Computed values

- InAlWO6 (space group P-31c), +3% biaxial strain in the (0001) plane, other dimensions held: r²SCAN mean nearest-neighbour distance 1.969 angstrom, smallest first-neighbour distance of aluminum 1.939 angstrom, d_max from Al to its first coordination shell 1.939 angstrom
- S3 Se3 Sn1 W2 (space group Cm), +1.6% biaxial strain parallel to (001): HSE06+D3(BJ) average volume per atom 20.0 Å3/atom
- chalcopyrite-type CuPN₂: GGA-PBEsol average volume per atom 9.5 Å3/atom
- barium antimonate (space group P4/mmm), +2% biaxial strain parallel to (001): PET-OMAD-S (machine-learned potential) average volume per atom 14.7 Å3/atom; vs expt.: unstrained BaSb2O6 (P-31m): volume 15.59 Å³/atom (294 K, diffraction)
- MgLaCd2 (space group R-3m), on the lattice of MgLaAg2: r²SCAN DOS near EF (about ±0.2 eV) 0.511 states/eV per atom, mean magnitude of the group velocity on the Fermi surface 5.659 10⁵ m/s, direction-averaged ωp 4.360 eV, bare in-plane plasma frequency ωp,ab 4.206 eV, orientation-averaged ρλ product 15.63 10⁻¹⁶ Ω m², basal-plane ρλ 17.65 10⁻¹⁶ Ω m²
- Ge3SeTe2 (space group P3m1), +1.2% biaxial strain in the (0001) plane: PET-OMat-S (machine-learned potential) strain energy 1.528 meV per atom, mean in-plane stress (negative in compression) 0.795 GPa
- Ag1 Cu4 Pt4 Ti1 (space group Pmmm), at 10 gigapascals: OFR2 DOS near EF (about ±0.2 eV) 0.487 states/eV per atom
- anatase titanium dioxide, +0.8% biaxial strain parallel to (001): PET-OMat-S (machine-learned potential) orientation-averaged phonon thermal conductivity at 300 K 6.045 W/m-K, lattice thermal conductivity perpendicular to the c axis at 300 K 7.272 W/m-K, c-axis lattice thermal conductivity at 300 K 3.591 W/m-K, isotropic average of the lattice thermal conductivity tensor at 300 K in the absence of isotopic disorder 6.055 W/m-K; vs expt.: TiO2 (I41/amd): thermal conductivity 13.9 W/(m K) (film, 345 nm, in the basal plane, 295 K, beam-offset time-domain thermoreflectance), thermal conductivity 4.3 W/(m K) (film, 345 nm, along c, 295 K, time-domain thermoreflectance); TiO2 (anatase, I41/amd): thermal conductivity 5.7 W/(m K) (300 nm polycrystalline sputtered film, through-thickness, electrical conductivity below 3 S/m, pulsed light heating thermoreflectance)
- Al1 Ga1 S1 Te1 (space group P3m1), ε_biax = -2.4% in the (0001) plane, all other strains zero: rev-vdW-DF2 strain energy 10.83 meV per atom, mean in-plane stress (negative in compression) -2.878 GPa
- F6 Hf1 Sr1 (space group Fm3̄m): GGA-PBEsol average volume per atom 21.4 Å3/atom; vs expt.: F6 Hf1 Sr1 (P21/c): volume 15.94 Å³/atom (293 K, diffraction)
- Sn1 Zn2 Zr2 (space group Cmmm): r²SCAN+rVV10+SOC DOS near EF (about ±0.2 eV) 0.446 states/eV per atom
- V1 W4 Zr1 (space group F4̄3m): PET-OMAD-S (machine-learned potential) polycrystalline longitudinal elastic wave velocity vl 4.880 km s⁻¹, transverse elastic wave velocity in the polycrystal 2.448 km s⁻¹, ΘD (elastic) 316.8 K
- Ag2 Ga1 Zn1 (space group Cmmm): BEEF-vdW DOS near EF (about ±0.2 eV) 0.309 states/eV per atom, mean magnitude of the group velocity on the Fermi surface 9.535 10⁵ m/s, Hill-averaged shear modulus GH 9.98 GPa, Hill-averaged Young's modulus 28.43 GPa, Poisson's ratio from the Hill-averaged bulk and shear moduli 0.424, polycrystalline longitudinal elastic wave velocity vl 3.026 km s⁻¹
- RhCu2Ga (space group P4/mmm), +2% uniaxial strain along [110]: HSE average volume per atom 13.0 Å3/atom
- BaAs2 (space group P21/m), on the lattice of CaAs2: r²SCAN (remark: without LO-TO splitting) top zone-centre optical mode 279 1/cm
- Pb2Ti3O8 (space group C2/m): GGA-PBEsol static k value 66.1
- Cd1 Mg1 S5 Zn3 (space group R3m), +2% biaxial strain parallel to (0001): HSE computed Eg 2.88 eV
- Cd1 Ge1 In2 Sr1 (space group I4mm): LDA average volume per atom 24.9 Å3/atom
- Hg1 In4 Se1 Te2 (space group P2/m), at 2 gigapascals: r²SCAN DOS near EF (about ±0.2 eV) 0.358 states/eV per atom
- Re1 Se3 Te1 W1 (space group P3m1): rVV10 E_f -0.14 eV/atom
- Mg3 Se4 Zn1 (space group Amm2), +1% biaxial strain parallel to (010): GGA-PBEsol strain energy 1.185 meV per atom, mean in-plane stress (negative in compression) 0.719 GPa
- Pd4 Se1 (space group P4̄2₁c), ε_biax = -3% in the (001) plane, all other strains zero: GGA-PBEsol DOS near EF (about ±0.2 eV) 0.409 states/eV per atom, strain energy 34.68 meV per atom, mean in-plane stress (negative in compression) -13.12 GPa
- Ga3 O6 Sc1 (space group R3̄): PBE0 computed Eg 5.13 eV
- As4 Au2 Ba3 Zn2 (space group P3̄m1): MACE-MPA-0 (machine-learned potential) E_f -0.79 eV/atom
- B2 Fe1 Ni3 (space group Fmm2): PET-OMat-S (machine-learned potential) (remark: not the ground state) Hill-averaged shear modulus GH 97.19 GPa, Hill-averaged Young's modulus 257.5 GPa, Poisson's ratio from the Hill-averaged bulk and shear moduli 0.325, polycrystalline longitudinal elastic wave velocity vl 6.858 km s⁻¹, transverse elastic wave velocity in the polycrystal 3.493 km s⁻¹, ΘD (elastic) 564.3 K
- Ca1 O8 Sc4 Sr1 (space group F4̄3m), ε_biax = +2.25% in the (110) plane, all other strains zero: r²SCAN strain energy 13.42 meV per atom, mean in-plane stress (negative in compression) 6.656 GPa
- 4H-Cu (space group P63/mmc): r²SCAN average volume per atom 11.5 Å3/atom; vs expt.: Cu (Fm-3m): volume 11.79 Å³/atom (293 K, diffraction)
- Nb1 Si4 Ti2 W1 (space group Pmm2): HSE (remark: doubtful: it includes the strain energy of another functional's geometry) E_f -0.35 eV/atom
- Si2 Ta1 W2 Zr1 (space group Fmm2): GGA-PBEsol DOS near EF (about ±0.2 eV) 0.756 states/eV per atom, Hill-averaged shear modulus GH 114.8 GPa, Hill-averaged Young's modulus 294.7 GPa, Poisson's ratio from the Hill-averaged bulk and shear moduli 0.283, polycrystalline longitudinal elastic wave velocity vl 5.540 km s⁻¹, transverse elastic wave velocity in the polycrystal 3.047 km s⁻¹
- NbW2VC4 (space group Cmm2): r²SCAN average volume per atom 10.4 Å3/atom
- Au3 Ni1 Sr2 Zn4 (space group Amm2): GGA-PBEsol polycrystalline longitudinal elastic wave velocity vl 3.357 km s⁻¹, transverse elastic wave velocity in the polycrystal 1.439 km s⁻¹, ΘD (elastic) 178.8 K
- cubic strontium fluoride (space group Fm3̄m), [001]–[110] shear strain: +1.5%: GGA-PBEsol computed lowest direct band-gap energy E_dir 6.966 eV